* TiKOTe (space group No. 25): r²SCAN net spin moment 0.3 μB per atom
* spinel zinc thiochromite, -1.5% uniaxial strain along [001]: PBEsol net spin moment 0.9 μB per atom [experiment: unstrained ZnCr2S4 (Fd-3m): saturation moment per atom 0.8571 μB (single crystal, in a saturating field, 1.5 K, pulsed-field magnetisation)]